In2Ga2BAs5 (Imm2), Imm2 order with 60% unlike pairs | hybrid DFT (HSE06) | volume per atom 22.9 Å³ per atom
Zr3TiC2Pb2 (P3m1) | HISS+SOC | volume per atom 17.4 Å³ per atom
Ag3PO4 (P-43n), +0.8% uniaxial strain along [001] | hybrid DFT (HSE06) | volume per atom 13.9 Å³ per atom [measured: unstrained Ag3PO4 (P-43n): volume = 13.68 Å³/atom (diffraction)]
tetragonal AuCu2Li (I-4m2, #119), (110) plane strained biaxially by +0.8% | PET-OMAD-S (machine-learned potential) | volume per atom 13.0 Å³ per atom
monoclinic AgCl2F4FrSn (C2, #5), (001) plane strained biaxially by +1.6% | r2SCAN+rVV10 | volume per atom 25.0 Å³ per atom
tetragonal Hf2PtRe (P4/mmm, #123) | DFT (r2SCAN) | volume per atom 17.7 Å³ per atom
monoclinic AuHf4Pt3 (Pm, #6) | hybrid DFT (HSE06) | volume per atom 19.0 Å³ per atom
hexagonal GeY (P63/mmc, #194), wurtzite input cell | optB88-vdW | volume per atom 31.6 Å³ per atom
Au3Sb (Pm-3m) | MS-PBEl | volume per atom 18.9 Å³ per atom
Hf6VSb2 (P-62m) | DFT (r2SCAN) | volume per atom 21.0 Å³ per atom
orthorhombic Fe2Ni5Pd5 (Pmmm, #47), Pmmm ordering, 33% unlike pairs | EAM (force field) | volume per atom 12.8 Å³ per atom
rhombohedral Br6In2RbY (R3, #146) | SevenNet-l3i5 (machine-learned potential) | volume per atom 42.6 Å³ per atom
rhombohedral BIn4NP4 (R3m, #160), under uniaxial strain of -1.2% in the [0001] direction | DFT-PBEsol | volume per atom 20.3 Å³ per atom
Ti5NbC2 (Pm) | DFT-PBEsol | volume per atom 14.3 Å³ per atom
PbLaN (P4/nmm) | SevenNet-0 (machine-learned potential) | volume per atom 28.0 Å³ per atom
orthorhombic Al2CuIr (Cmme, #67), pressure: 3 GPa | DFT (r2SCAN) | volume per atom 13.1 Å³ per atom
trigonal Sc2C (discandium carbide) (P-3m1, #164), pressure: 16 GPa | DFT (r2SCAN) | volume per atom 15.6 Å³ per atom
orthorhombic ZrGeO4 (zirconium orthogermanate) (Cmmm, #65) | DFT-PBEsol | volume per atom 11.1 Å³ per atom [measured: ZrGeO4 (I41/a): volume = 10.41 Å³/atom (diffraction)]
orthorhombic AuBa (Pnma, #62), under uniaxial strain of +0.75% in the [010] direction | PET-MAD-S 1.6 (machine-learned potential) | volume per atom 33.2 Å³ per atom [measured: unstrained AuBa (Pnma): volume = 32.83 Å³/atom (diffraction)]
rhombohedral Co6Nb7 (R-3m, #166), under uniaxial strain of +1% in the [1-100] direction | PET-OMAD-S (machine-learned potential) | volume per atom 13.9 Å³ per atom
orthorhombic GeO8Sn3 (Immm, #71) | PET-OMat-S (machine-learned potential) | volume per atom 11.9 Å³ per atom
SrAg3 (Pmmn) | DFT-PBEsol | volume per atom 23.3 Å³ per atom
monoclinic AgGaSe4Zn2 (Pm, #6) | DFT-PBEsol | volume per atom 23.5 Å³ per atom
SnSSe (Ima2) | r2SCAN+D3(BJ) | volume per atom 31.2 Å³ per atom